Simulation summary

Calculations on Ca2 Ge1 Zn1 in Amm2 with r2SCAN meta-GGA yield a net spin moment of 0.00 μB per atom.

Calculations on sodium carbide (Na2C2) in I41/amd with r2SCAN meta-GGA yield a volume of 25.0 Å^3/atom. Experimentally, Na2C2 (I41/acd) has a volume of 17.13 Å³/atom (diffraction).

With r2SCAN+U, we obtain for Cr4 F12 K3 in Pmm2 a maximum atomic magnetic moment μ_max of 3.17 μ_B, a Js of 0.64 T and an energetic preference for ferromagnetism over the lowest-lying alternative ordering of 8 meV per magnetic atom.

Calculations on Mn3 O6 V1 in R3 with r2SCAN+U yield a net spin moment of 0.40 μB per atom.

Calculations on Al1 Cl1 Se1 in Pnma with G0W0 with the Bethe-Salpeter equation (from r2SCAN) yield an energy of the lowest-lying direct excitonic state at the G₀W₀+BSE level of 5.33 eV and a calculated electron–hole binding energy counted in the optical gap E_opt of 0.54 eV.

With r2SCAN meta-GGA, we obtain for Co1 In1 Si1 Y6 in Immm a net spin moment of 0.00 μB per atom.

With r2SCAN+rVV10, we obtain for Ag3 F13 K3 in P1 (remark: the magnetic order is undecided) a net spin moment of 0.05 μB per atom.

Calculations on LiAgO in I4/mmm with r2SCAN meta-GGA yield a net spin moment of 0.00 μB per atom.

Calculations on Mo2 O8 Pb1 Rb2 in R-3m with HSE06 hybrid DFT yield a calculated E_gap of 4.70 eV.

Calculations on F6 Nb1 Ra1 in R-3m with r2SCAN meta-GGA yield an E_f of -3.64 eV/atom.

With r2SCAN+rVV10, we obtain for As1 Cs1 Pb1 in R3m a net spin moment of 0.00 μB per atom.

Calculations on Lu1 Pt2 Si2 in P4/nmm with r2SCAN meta-GGA yield a net spin moment of 0.00 μB per atom.

With r2SCAN meta-GGA, we obtain for PbBiO2F in Pm a calculated density of 8.48 g cm⁻³, a signed distance to the hull of all other phases (positive above) of 23 meV per atom and an atomisation energy per atom of 3.98 eV/atom.

Calculations on Ca3MgB16O28 in Pm with r2SCAN meta-GGA yield an E_f of -2.75 eV/atom.

With GGA-PBE, we obtain for scandium antimonide (ScSb) in P63/mmc (without spin polarization) a volume of 26.1 Å^3/atom. As measured, ScSb (Fm-3m) has a volume of 25.14 Å³/atom (diffraction).

With r2SCAN with independent particles and HSE06's gap, where absorption reaches 1 per μm, we obtain for Al5 Ga3 O12 in R3 (gap: HSE06, wavelength: 589, thickness: 500) (remark: by direct transitions alone, 0.11 eV above the indirect gap) a photon energy at which the absorption coefficient reaches 1 μm⁻¹ of 6.54 eV.